DFT results

| crystal | symmetry | system | method | remark | result | experimental value |
|---|---|---|---|---|---|---|
| Sn3ZnO4 | Amm2, no. 38 | sheet, number of layers: 3 | SevenNet-0+D3(BJ) (machine-learned potential) | - | cleavage energy 0.42 J/m² | - |
| TaMo3 | P4/mmm, no. 123 | neutral molybdenum-site vacancy (site 4 of 4), 32 atoms/cell | optPBE-vdW | - | density of states within about 0.4 eV of the Fermi level 0.651 states/eV per atom | - |
| β-gallium(III) selenide | Cc, no. 9 | - | DFT (r2SCAN) | - | lattice constant a 6.722 Å; lattice constant b 11.82 Å; lattice constant c 6.691 Å | a = 6.661, b = 11.652, c = 6.649 Å (X-ray powder diffraction, on the paper's own axes) |
| Cd2Zn2S3Se | Fmm2, no. 42 | sulfur-site chlorine (site 2 of 2), site fraction 1/12 | MACE-MPA-0+D3(BJ) (machine-learned potential) | - | substitution energy 0.10 eV | - |
| Ti2NiAu | P4mm, no. 99 | - | hybrid DFT (HSE06) | - | calculated band gap 0.00 eV | - |
| Sr2Mg2SiGe | P4mm, no. 99 | neutral magnesium-site vacancy, 24-atom cell, μ_i = μ_i(pure element) | DFT (PBEsol) | - | formation energy 1.89 eV | - |
| MgTaPt2 | P4/mmm, no. 123 | (110) face, t_film = 12.1 Å | DFT-LDA | - | work function 4.73 eV | - |
| TiPd6Bi | P4/mmm, no. 123 | neutral bismuth-site vacancy, 32 atoms/cell | hybrid DFT (HSE06) | - | density of states within about 0.4 eV of the Fermi level 0.316 states/eV per atom | - |
| HfSn2S6 | P-3m1, no. 164 | - | r2SCAN+D3(BJ) | - | lattice constant a 3.645 Å; lattice constant c 17.75 Å | - |
| KScSe2 | R-3m | (11-20) surface, 3.9 Å film | r2SCAN+rVV10 | - | calculated band gap 2.76 eV | - |
| Ba3CaCo2Na2N2 | Fmmm, no. 69 | - | DFT (PBEsol) | - | volume 22.9 Å³ per atom | - |
| In3Se4 | R-3m, no. 166 | indium-site tantalum (6-fold site), 16.7% Ta-doped | rVV10 | - | density of states within about 0.4 eV of the Fermi level 0.491 states/eV per atom | - |
| Ca2Pd6As3 | P-62m, no. 189 | (10-10) face, t_film = 6.3 Å | DFT (PBEsol) | - | calculated band gap 0.00 eV | - |
| La2VPt3Si4 | P-4m2, no. 115 | silicon-site aluminum (site 2 of 3), site fraction 1/16 | hybrid DFT (HSE06) | - | density of states within about 0.4 eV of the Fermi level 0.352 states/eV per atom; spin polarisation near the Fermi level -2.86 %; net spin moment of the cell 10.55 μB; largest spin moment on one atom 2.373 μB | - |
| LaAuO3 | P21/m | (100) surface, 7.6 Å film | HSEsol | - | ionization energy 5.24 eV | - |
| LaCu2BiO2Se2 | P4mm | S substituting for Se (site 2 of 2), 1 in 8 | hybrid DFT (HSE06) | - | calculated widest gap near the Fermi level 1.089 eV; calculated gap between filled and empty levels 1.089 eV | - |
| MoO2 (molybdenum dioxide) | Fm-3m, no. 225 | (111) face, t_film = 8.5 Å | hybrid DFT (HSE06) | - | electron affinity 3.75 eV | - |
| BeGeSb2 | I-42d, no. 122 | (110) face, t_film = 8.2 Å | DFT (r2SCAN) | - | electron affinity 4.71 eV | - |
| PtPdZn4 | C2/m, no. 12 | (100) face, t_film = 16.2 Å | HISS | doubtful: it includes the strain energy of another functional's geometry | surface energy 0.98 J/m² | - |
| CdHg4SSe4 | Imm2, no. 44 | (010) face, t_film = 8.6 Å | HSE12s | - | calculated smallest direct gap 1.444 eV | - |
| Co2CuPtNi3 | P-1 | - | hybrid DFT (HSE06) | doubtful: it includes the strain energy of another functional's geometry | formation energy -0.12 eV per atom | - |
| Y3PtZn2 | P-3m1, no. 164 | (11-20) face, t_film = 9.8 Å | MS-B86bl | - | density of states within about 0.2 eV of the Fermi level 0.666 states/eV per atom | - |
| Ca3Ag2Al7 | R-3m | - | DFT (r2SCAN) | - | lattice constant a 5.606 Å; lattice constant c 26.68 Å; density 3.600 g/cm³; mean distance to the nearest neighbour 2.836 Å; mean distance from Ca to its 16 nearest neighbours 3.374 Å | a = 5.614, c = 26.788 Å (diffraction) |
| Ag2Te2S | C2/m | - | hybrid DFT (HSE06) | - | density of states within about 0.4 eV of the Fermi level 0.340 states/eV per atom | - |